According to MACE-MPA-0 (machine-learned potential), Mn6Pt5Cu [Pmmm] has a V/N of 14.8 Å³/atom. According to DFT (LDA), B2 YCu has a V/N of 19.3 Å³/atom. At the GFN1-xTB (tight binding) level, GeSi3 [P-4m2] shows a V/N of 22.6 Å³/atom. At the CHGNet 0.3.0 (machine-learned potential) level, Pb2TeS [P4/mmm] shows a V/N of 31.6 Å³/atom. At the SevenNet-0 (machine-learned potential) level, BaPbHf2O6 [P4/mmm] (ε_biax = +1.6% in the (001) plane) shows a V/N of 14.9 Å³/atom. According to MACE-MPA-0 (machine-learned potential), rock-salt CsF [Fm-3m] has a V/N of 28.3 Å³/atom. Measurements on it find a volume of 27.11 Å³/atom (diffraction). At the revPBE level, HfWMo2N4 [P2/m] shows a V/N of 10.7 Å³/atom. According to Tersoff (force field), 51R-silicon carbide (ε_biax = +1% in the (0001) plane) has a V/N of 10.3 Å³/atom. As measured, unstrained SiC (51-layer polytype, R3m) has a volume of 10.34 Å³/atom (diffraction). At the SevenNet-0 (machine-learned potential) level, ZrNF [P4/nmm] shows a V/N of 12.6 Å³/atom. At the PET-MAD-S 1.6 (machine-learned potential) level, Ni2In-type calcium hydride [P63/mmc] shows a V/N of 11.1 Å³/atom. As measured, CaH2 (Pnma) has a volume of 11.98 Å³/atom (diffraction). According to PET-OMAD-S (machine-learned potential), Ba2SrCaTi4O12 [I4/mmm] (ε_biax = -3% in the (110) plane) has a V/N of 11.6 Å³/atom. At the SevenNet-0 (machine-learned potential) level, NiMo [P4/mmm] shows a V/N of 13.3 Å³/atom. At the PET-OMAD-S+D3(BJ) (machine-learned potential) level, NaLiSe [F-43m] (ε_biax = -0.75% in the (001) plane) shows a V/N of 20.7 Å³/atom. At the PBE+D3(BJ) level, Ag2H2PCl [Amm2] (12 GPa) shows a V/N of 12.2 Å³/atom. According to DFT-PBE, CuAlSiSe4 [I-4] (ε_biax = -1.5% in the (001) plane) has a V/N of 22.9 Å³/atom. According to DFT-PBEsol, β-diniobium nitride [P-31m] has a V/N of 13.2 Å³/atom. According to PBE+D3(BJ), InS [P-6m2] (+3% biaxial strain in the (0001) plane) has a V/N of 26.9 Å³/atom. When unstrained InS (Pnnm) is measured, the volume is 23.29 Å³/atom (diffraction). According to AM05, CdZnS2 [R3m] (ε_biax = -2% in the (0001) plane) has a V/N of 21.6 Å³/atom. At the DFT-PBE level, AgNiP [Pnma] shows a V/N of 14.1 Å³/atom. According to DFT-PBE, Pt3Ni3Al2 [Pmmm] (ε_biax = +0.8% in the (001) plane) has a V/N of 13.4 Å³/atom. At the DFT-PBE level, Ta5WN6 [P-31m] shows a V/N of 10.8 Å³/atom. According to PBE+D3(BJ), rutile stannic oxide [P42/mnm] (ε_biax = -1% in the (001) plane) has a V/N of 12.4 Å³/atom. As measured, unstrained SnO2 (P42/mnm) has a volume of 11.92 Å³/atom (diffraction). At the PET-OMat-S (machine-learned potential) level, ZrRuN2 [R-3m] shows a V/N of 10.7 Å³/atom. According to PET-MAD-S 1.6 (machine-learned potential), Hf5Nb3C8 [P4/mmm] (ε_biax = -1.5% in the (100) plane) has a V/N of 11.7 Å³/atom. According to PET-MAD-S 1.6 (machine-learned potential), mullite-type Bi2Al4O9 (ε_biax = +1% in the (001) plane) has a V/N of 12.1 Å³/atom. Experimentally, unstrained Bi2Al4O9 (Pbam) has a volume of 11.87 Å³/atom (diffraction). According to DFT-r2SCAN, cubic Cs3AlF6 [Fm-3m] (+0.5% uniaxial strain along [110]) has a V/N of 19.9 Å³/atom. Measurements on unstrained Cs3AlF6 (Fm-3m) find a volume of 20.26 Å³/atom (diffraction). At the rigid-ion Morse (force field) level, Zn2NiO3 [P-3m1] shows a V/N of 9.1 Å³/atom. According to PET-OMAD-S+D3(BJ) (machine-learned potential), Ti2ZrSnO8 [I-4] (+1.2% [001] uniaxial strain) has a V/N of 10.5 Å³/atom. At the DFT-PBE level, NaCuO [I4/mmm] shows a V/N of 15.7 Å³/atom. In the lab, it shows a volume of 15.27 Å³/atom (diffraction). According to DFT-PBEsol, cubic tantalum monocarbide has a V/N of 11.0 Å³/atom. In the lab, it shows a volume of 11.04 Å³/atom (diffraction). According to DFT-r2SCAN, NaBiPI [R3m] has a V/N of 29.7 Å³/atom. At the DFT-PBE level, Co2AgCu2 [R-3m] (ε_biax = +1.2% in the (0001) plane) shows a V/N of 13.0 Å³/atom.